We ran DFT (PBEsol) on IrIn6O12 [No. 148] and found that its calculated band gap E_g is 0.00 eV.

When RbRaF6 [No. 147] is calculated with PET-MAD-S 1.6 (machine-learned potential), the formation energy is -2.55 eV per atom.

We ran optB88-vdW on Ni7Pd2 [No. 162] and found that its density of states N(E) averaged over approximately E_F ± 0.2 eV is 1.673 states/eV per atom, its DOS spin polarization near E_F is -79.00 % and its max. atomic spin moment m_s is 0.677 Bohr magnetons.

We ran DFT (PBEsol) on UPt5Al2 [No. 139] and found that its density of states N(E) averaged over approximately E_F ± 0.2 eV is 1.004 states/eV per atom, its DOS spin polarization near E_F is 73.09 % and its max. atomic spin moment m_s is 1.725 Bohr magnetons.

When In2BN3 [No. 156] is calculated with PET-OMat-S (machine-learned potential), the mean atomic volume is 12.7 Å^3/atom.

When silica [No. 9] (under biaxial strain of -0.75% in the (001) plane) is calculated with hybrid DFT (HSE06), the mean atomic volume is 15.4 Å^3/atom. Measurements on unstrained SiO2 (Cc) find a volume of 14.74 Å³/atom (diffraction).

We ran DFT (LDA) on Li2PbMnCl6 [No. 2] (UUD spin structure) and found that its magnetic moment per atom is 0.17 μB per atom.

When FeIn5 [I4/mcm] is calculated with HSE12, the calculated band gap E_g is 0.00 eV.